First-principles data

At the PBE+D4 level, a 2D sheet of LaBiO$_2$I$_2$ (P4mm) (3-layer stack) (remark: doubtful) shows an IP of 6.41 eV. According to PBEsol, the (100) surface of MnP-type NiGe (5.3 Å thick film) has a γ$_{surf}$ of 1.86 J m-2. According to PBEsol, Ti$_7$CrCN$_3$ (C2) has a formation energy from the elements of -1.16 eV per atom. At the BLYP level, Fe replacing W in W$_2$B (I4/mcm) (-2% biaxial strain in the (001) plane, 1/16 doping) (remark: doubtful: it includes the strain energy of another functional's geometry) shows a substitution energy of 0.08 eV. According to PBE, ZrSn$_2$GeO$_8$ (I-4) has a formation energy from the elements of -2.00 eV per atom. At the MACE-MPA-0 (machine-learned potential) level, PdNiGeSi (Pmc2$_1$) shows a lowest q = 0 optical phonon frequency ν$_{opt}$ (minus sign if imaginary) of 104.4 cm^-1. According to PBEsol, the (11-20) surface of delafossite LaCuO2 (R-3m) (5.7 Å film) has a CBM depth below vacuum of 1.56 eV. According to rev-vdW-DF2, a 2D sheet of 2H-WSSe (1 ML) (remark: doubtful) has an IP of 5.17 eV. At the MACE-MPA-0 (machine-learned potential) level, Fe$_3$Co$_2$NiSn$_6$ (Cmmm) shows an average volume per atom of 17.5 Å^3/atom. At the PBEsol level, the (010) surface of TaW$_2$ (Fmmm) (11.5 Å thick film) (remark: doubtful: it includes the strain energy of another functional's geometry) shows a γ$_{surf}$ of 3.31 J m-2. According to PBEsol, Mn replacing Li in LiHS (Pmc2$_1$) (12.5% Mn substitution) has a calculated maximum bandgap in the neighbourhood of the Fermi energy of 0.983 eV and a calculated occupied-unoccupied gap of 0.339 eV. At the r²SCAN level, the (0001) surface of quartz (SiO$_2$) (P3$_2$21) (11.0 Å thick film) shows an IP of 8.73 eV. Experimentally, SiO2 (amorphous) has an ionisation energy of 9.4 eV. At the PET-OMat-S (machine-learned potential) level, La$_2$Zn$_6$Sn$_3$ (P-62m) shows a formation energy from the elements of -0.38 eV per atom. According to PBE, a (110) thin film of HgTe (approximately 12 Å thick, with Se on the outermost Te sites) has an IP of 5.04 eV. At the r2SCAN+D3(BJ) level, a 2D sheet of InGaS$_2$ (R3m) (3-layer stack) shows a m$_e$* of 0.23 m_e. At the PBE+D3(BJ) level, Ga$_2$TeSe (P-3m1) shows an average volume per atom of 27.2 Å^3/atom. At the PBEsol level, Bi substituting for Sn in Ca2SnO4 (Pbam) (1 in 4) (remark: doubtful) shows a total spin moment m$_s$ of the cell of 0.458 μ_B and a maximum local spin moment of 0.071 μ_B. According to PBE+D3(BJ), a neutral K monovacancy (9-fold site) in K$_4$ZnAs$_2$ (R-3m) (28-atom simulation cell) has a total spin moment m$_s$ of the cell of 0.998 μ_B and a maximum local spin moment of 0.195 μ_B. According to PW91, the (11-20) surface of Ir$_2$GaPb (P-6m2) (7.9 Å thick film) (remark: doubtful: it includes the strain energy of another functional's geometry) has a γ$_{surf}$ of 1.19 J m-2. At the PBE level, the (111) surface of Pd (20.5 Å thick film) shows a WF of 5.25 eV. As measured, it has a work function of 5.55 eV ((111) face). At the HSE06@PBE level, a 2D sheet of CdI2-type MgI$_2$ (3-layer stack) shows a calculated E$_g$ (direct) of 4.866 eV. According to PET-MAD-S 1.6 (machine-learned potential), a 2D sheet of NbSSe (P-3m1) (1 ML) (remark: doubtful: it includes the strain energy of another functional's geometry) has a formation energy from the elements of -1.07 eV per atom. At the r²SCAN level, the (110) surface of zinc-blende BAs (11.8 Å thick film) shows a CBM depth below vacuum of 4.89 eV. According to PET-OMat-S (machine-learned potential), Sb4Se3Te3 (C2/m) has a lowest q = 0 optical phonon frequency ν$_{opt}$ (minus sign if imaginary) of 31.61 cm^-1.